r2SCAN gives Co4Ni3Ag in P-4m2, No. 115 a net magnetic moment μ of 1.16 μ_B/atom.
LDA predicts that α-TiCl3 in R-3 (on the lattice of CrCl3) has a net magnetic moment μ of 0.25 μ_B/atom.
PBEsol gives Ti3NbRu3Co in P4mm, No. 99 a net magnetic moment μ of 0.19 μ_B/atom.
v2-sregTM predicts that W2CoPtNi2 in P4mm, No. 99 has a net magnetic moment μ of 0.22 μ_B/atom.
rev-vdW-DF2 predicts that V2SSe3 in Pmn21 has a net magnetic moment μ of 0.16 μ_B/atom.
WC predicts that ZrCoCu4 in F-43m has a net magnetic moment μ of 0.08 μ_B/atom.
PBEsol predicts that Co3Cu3Sn2 in Pmmm, No. 47 has a net magnetic moment μ of 0.14 μ_B/atom.
LDA predicts that IrNO2F6 in Cmmm has a net magnetic moment μ of 0.20 μ_B/atom.
HSE06 gives PrCuO3 in R-3c, No. 167 (applied [11-20]–[0001] shear of +3.38%) (remark: doubtful) a net magnetic moment μ of 0.40 μ_B/atom.
r2SCAN predicts that MoCo5 in Cmmm has a net magnetic moment μ of 1.11 μ_B/atom.
LDA gives AgCrP2S6 (silver chromium thiophosphate) in P2/c, No. 13 (remark: not the ground state) a net magnetic moment μ of 0.30 μ_B/atom.
mTASK predicts that CaSc2FeS6 in R-3, No. 148 has a net magnetic moment μ of 0.41 μ_B/atom.
MS1 gives CrPt9Au2 in P4/mmm, No. 123 (keeping the CrPt9Cu2 lattice) a net magnetic moment μ of 0.24 μ_B/atom.
r2SCAN gives MnPd5P in P4/mmm, No. 123 (keeping the MnNi5P lattice) a net magnetic moment μ of 0.62 μ_B/atom. Experimentally, unstrained MnPd5P (anti-CeCoIn5-type tetragonal, P4/mmm) has a saturation moment per atom of 0.5714 μB (powder, 2 K, isothermal magnetization).
MS0 gives MnGeTe4 in C2/m a net magnetic moment μ of 0.44 μ_B/atom.
HSE06 predicts that GdYO4 in C2/m, No. 12 (C2/m atomic arrangement with 64% mixed pairs) has a net magnetic moment μ of 1.17 μ_B/atom.
LDA (VWN) predicts that TbTe in Fm-3m has a net magnetic moment μ of 2.78 μ_B/atom.
PBEsol gives Fe2Co2Ni5Au3 in Cm, No. 8 a net magnetic moment μ of 1.00 μ_B/atom.
rev-vdW-DF2 predicts that Co2CrS4 in I-42m, No. 121 has a net magnetic moment μ of 0.24 μ_B/atom.
optB88-vdW gives BaLuFe4O7 in I-4, No. 82 a net magnetic moment μ of 1.31 μ_B/atom.
MS-B86bl gives Cr3NiP4 in P-1 (remark: not the ground state) a net magnetic moment μ of 0.43 μ_B/atom.
OFR2 predicts that U2CoPtPb in Pmc21, No. 26 has a net magnetic moment μ of 0.62 μ_B/atom.
r2SCAN predicts that Hf3VCo4 in P4/mmm, No. 123 (+1% (001) biaxial strain) has a net magnetic moment μ of 0.63 μ_B/atom.
r2SCAN gives UCoGa in P-62m, No. 189 (+0.8% (0001) biaxial strain) (remark: doubtful) a net magnetic moment μ of 0.52 μ_B/atom. As measured, unstrained UCoGa (P-62m) has a saturation moment per atom of 0.2167 μB (spontaneous magnetization).